DFT results

B1 lead sulfide
functional: DFT (PBEsol)
bulk modulus: 61 GPa
experimental value: bulk modulus = 52.9 GPa

rhombohedral BaTiO3 (R3m), +0.8% biaxial strain in the (10-10) plane
functional: SCAN
CBM effective mass: 1.27 m0
experimental value: unstrained BaTiO3 (phase not stated): electron mass = 10 m_e (smallest effective mass, slightly oxygen-deficient)

VCrB7C (Pm)
functional: WC
near-Fermi-level density of states (DOS, window half-width ≈ 0.2 eV): 0.123 states/eV per atom

HfSiO4 (Cmmm)
functional: PET-OMat-S (machine-learned potential)
remark: without LO-TO splitting
maximum zone-center phonon frequency (no LO-TO splitting): 832 1/cm
experimental value: HfSiO4 (I41/amd): highest zone-centre phonon = 1022 cm⁻¹ (powder, Raman spectroscopy)

M'-type dysprosium tantalate, -1% uniaxial strain along [010]
functional: SCAN
remark: not the ground state
net magnetization: 0.83 μB/atom

MnTi2SnO6 (R3)
functional: DFT (PBEsol)
remark: doubtful
CBM effective mass: 2.41 m0

monoclinic ordered W0.5Mo0.5S0.25Se1.75 (Cm)
functional: vdW-DF-cx
theoretical lowest direct bandgap: 1.225 eV

orthorhombic In5AlP6 (Immm)
functional: DFT (PBE)
E_f: 0.21 eV atom⁻¹

rhombohedral ZnBiF6 (R-3), -2.4% uniaxial strain along [0001]
functional: DFT (PBEsol)
a-axis lattice constant: 5.681 angstrom
lattice parameter c: 14.00 angstrom
ρ: 4.943 g/cm³
average distance from each atom to its closest neighbor: 2.009 angstrom
shortest F–neighbor distance in the first coordination shell: 1.989 angstrom
longest F–neighbour distance in the first coordination sphere: 2.149 angstrom

monoclinic iron(III) tantalate (P2/c)
functional: DFT (PBEsol)
E_f: -2.15 eV atom⁻¹

Na2S3 (Cmc21)
functional: r2SCAN+D3(BJ)
remark: doubtful: it includes the strain energy of another functional's geometry
E_f: -0.90 eV atom⁻¹
experimental value: Na2S3 (phase not stated): formation enthalpy = -103.4 kcal/mol (298 K)

trigonal lanthanum yttrium oxide (P-3m1), +1.2% biaxial strain in the (0001) plane
functional: HSE06@PBE
theoretical energy gap: 5.68 eV

orthorhombic ordered In0.5Al0.5P0.5Sb0.5 (Pmm2), +3% shear strain between [010] and [100]
functional: GW (G0W0@PBE)
theoretical energy gap: 0.57 eV

InGa3PAs3 (Pmm2), -1.5% uniaxial strain along [010]
functional: PET-OMAD-S (machine-learned potential)
average volume per atom: 23.2 Å³/atom

monoclinic HgMnSSe (Cm), +3% biaxial strain in the (001) plane
functional: TPSS
maximum atom-resolved spin moment: 4.219 Bohr magnetons

HfSn2Se6, sheet
functional: PW91
electron affinity: 5.53 eV

Al3P2As (P3m1), -0.8% biaxial strain in the (0001) plane
functional: DFT (r2SCAN)
average volume per atom: 21.1 Å³/atom

chalcopyrite beryllium silicon nitride (I-42d), -1.2% uniaxial strain along [001]
functional: DFT (PBEsol)
elastic strain energy: 1.174 meV per atom
uniaxial stress (+ tensile, − compressive): -3.545 GPa

orthorhombic CdZnPbO4 (Pmma)
functional: DFT (r2SCAN)
bulk modulus: 138 GPa

pyrochlore Y2Mn2O7, no spin
functional: DFT (PBEsol)
average volume per atom: 10.7 Å³/atom
experimental value: Y2Mn2O7 (Fd-3m): volume = 11.06 Å³/atom (298 K, diffraction)

hexagonal silica (P6_322), +1.2% biaxial strain in the (0001) plane
functional: Tersoff (force field)
elastic strain energy: 1.765 meV per atom
half-trace of the in-plane stress tensor (compression negative): 1.452 GPa

tetragonal YVO2Se2 (P-4m2), at 6 GPa
functional: SCAN
theoretical energy gap: 0.00 eV

tetragonal CdSnO2 (P4/nmm), at 1.5 GPa
functional: DFT-LDA
average volume per atom: 14.8 Å³/atom

SiTi (Fm-3m), -0.5% biaxial strain in the (001) plane
functional: DFT (r2SCAN)
minimum optical phonon frequency ω_min at the Γ point (imaginary modes negative): 396.0 1/cm